DFT results

As measured, CdCl2 (C19, R-3m) has a formation enthalpy of -391.5 kJ/mol (298.15 K). At the r²SCAN+rVV10 level, cadmium(II) chloride in No. 122 shows an E_form of -1.31 eV atom⁻¹.
According to r²SCAN+rVV10, the (110) face of Ba-Pd-Ag compound Ba2PdAg in No. 225 has a work function of 2.18 eV.
At the r2SCAN meta-GGA level, PtGaSi in P4/nmm shows a magnetization M of 0.00 μ_B/atom.
According to DFT (PBEsol), a layer of MgCdSe2 on −0.5%-strained In2PAs, starting with the cation plane has a strain magnitude in the barrier of 0.947 %.
At the DD-r²SCANH with spin-orbit coupling level, O9P3TlZn in No. 188 shows an excess of the smallest direct bandgap over the fundamental bandgap at the DD-r2SCANH level of 0.19 eV.
At the PBE bands matched to HSE06, with golden-rule ionisation and PBE phonon scattering in an energy-diffusion equation level, Al4AsSb3 (1.4 µm, 1e15 cm⁻³ doping) shows an E-field for a hole avalanche coefficient β_p of 10⁴ cm⁻¹ of 0.439 MV/cm.
At the r2SCAN meta-GGA level, BCCeNi in No. 129 shows a calculated band-gap energy of 0.00 eV.
At the r2SCAN meta-GGA level, La3Rh4As4 (lanthanum rhodium arsenide) in No. 47 shows an E_form of -1.19 eV atom⁻¹.
At the DFT (PBE) level, CsNi2S2 (cesium nickel sulfide) in No. 139 shows a magnetization M of 0.00 μ_B/atom.
According to HSE06 hybrid DFT, F6Rb2Se in No. 225 has a calculated direct band gap of 5.75 eV.
According to r2SCAN meta-GGA, GaAcO3 (gallium actinium oxide) in No. 221 has an incompressibility of 191 GPa.
At the r²SCAN+rVV10 level, Li2OsO5 (lithium osmium oxide) in No. 107 shows a decomposition energy ΔE_d (compound minus competing phases) of 48 meV atom⁻¹.
In the lab, Ca2Si (Pnma) shows a formation enthalpy of -168 kJ/mol (powder, 298 K, Knudsen effusion mass spectrometry and microbalance). According to r²SCAN+rVV10, orthorhombic dicalcium silicide has an E_form of -0.56 eV atom⁻¹.
At the r²SCAN+rVV10 level, a CPbZr2 MAX phase(0001) slab shows a surface energy per unit area of 1.78 J/m^2.
Experiment gives PbBiO2Br (I4/mmm) a band gap of 2.47 eV. According to HSE06+D3, lead bismuth oxybromide in No. 63 has a calculated direct band gap of 3.02 eV, a ρ_calc of 8.90 g/cc and a decomposition energy ΔE_d (compound minus competing phases) of -73 meV atom⁻¹.
According to DFT (PBE), the (110) face of Zr-Cd compound ZrCd3 in No. 221 has a surface energy per unit area of 1.22 J/m^2.